## hexagonal WMoS4 in P-6m2, hexagonal, substitutional Cr on the W site (CrW), 1 out of 4
PET-OMat-S+D3(BJ) (machine-learned potential) results
substitution energy: 0.54 eV

## scheelite-type thorium orthogermanate, (001) face, t_film = 14.3 Å
hybrid DFT (HSE06) results
theoretical smallest direct gap: 5.626 eV

## monoclinic GeCSi10 in Cm, monoclinic
PET-OMAD-S (machine-learned potential) results
transverse speed of sound in a polycrystal: 4.518 km/s
elastic Debye temperature: 565.5 K

## chalcopyrite copper indium selenide
DFT (LDA) results
formation energy: -0.36 eV per atom
experimental value: formation enthalpy -200 kJ/mol

## rhombohedral BiSbSe2Te in R3m, rhombohedral, two-dimensional (2D) nanosheet, 1-layer slab
PBE0@PBE results
theoretical band gap: 1.99 eV
experimental value: bulk BiSbSe2Te (phase not stated): band gap 0.3 eV (single crystal, approximate, bulk gap of topological insulator)

## tetragonal CuTlSe2 in I-42d, tetragonal, (110) face, t_film = 8.3 Å
SCAN results
electron affinity: 4.81 eV

## monoclinic BaSb2 in C2/m, monoclinic
DFT-PBE results
volume: 37.4 Å³ per atom
experimental value: BaSb2 (P21/m): volume 34.73 Å³/atom (293 K, diffraction)

## CuH2 in P42/mnm
MS2 results
remark: doubtful: it includes the strain energy of another functional's geometry
formation energy: 0.34 eV per atom

## orthorhombic VGeO4 in Cmmm, orthorhombic, (010) face, t_film = 9.7 Å
DFT-PBE results
mean distance to the nearest neighbour: 1.868 Å
distance between the film's outermost nuclei: 8.828 Å
shortest distance between two atoms: 1.796 Å

## Mg3Ni20B6 in Fm-3m, neutral Ni interstitial, 29-atom cell
DFT-PBEsol results
largest shift of a host atom: 0.132 Å

## Si2AsP, sheet
DFT (r2SCAN) results
ionization energy: 5.90 eV

## hexagonal Ba2Ag2CS in P-6m2, hexagonal, substitutional As on the C site (AsC), 1 out of 4
DFT (r2SCAN) results
remark: doubtful: it includes the strain energy of another functional's geometry
substitution energy: -4.36 eV

## AuCdSb in F-43m, (110) surface, 4.7 Å film
DFT-PBE results
work function: 4.16 eV

## monoclinic In3Ga3Al2P8 in C2, monoclinic
DFT-PBEsol results
hole mass (harmonic mean over directions): 0.207 m_e

## orthorhombic In2CdSnO4 in Pmm2, orthorhombic, neutral In on the Sn site (InSn), 32-atom host supercell, chemical potentials taken from the elemental phases
PET-OMAD-S (machine-learned potential) results
formation energy: 0.05 eV

## Sr2PdO3, (001) thin film, thickness: approx. 13 Å
optB88-vdW results
electron affinity: 2.46 eV

## monoclinic Li2ScBiS4 in C2/m, monoclinic
DFT (LDA) results
remark: doubtful
electron effective mass: 0.89 electron masses

## PtO2 in P63mc
MACE-MPA-0+D3(BJ) (machine-learned potential) results
volume: 12.2 Å³ per atom

## orthorhombic silicon monophosphide
LAK results
remark: doubtful
electron effective mass: 0.43 electron masses

## rhombohedral Ga2Al3As4Sb in R3m, rhombohedral, substitutional Zn on the Al site (ZnAl) (site 1 of 3), 1 out of 12
DFT-PBEsol results
lattice constant a: 4.057 Å
lattice constant c: 50.14 Å
mean distance from the doped site to its 4 nearest neighbours: 2.443 Å
change in volume per atom: -0.387 %

## Mg2ZnO3 in C2/m, (100) surface, 12.8 Å film
HSE06@PBE results
theoretical band gap: 4.14 eV

## orthorhombic Hg2Zn3S4Se in Imm2, orthorhombic, (010) face, t_film = 7.9 Å
r2SCAN+D4 results
electron affinity: 4.21 eV

## ScGaN2 in R-3m, (10-10) surface, 4.5 Å film
DFT (r2SCAN) results
electron affinity: 2.79 eV

## orthorhombic ZnBi in Pbca, orthorhombic, (001) face, t_film = 8.2 Å
DFT (LDA) results
remark: doubtful: the k-points may have missed a band edge, or a crossing of bands
ionization energy: 4.35 eV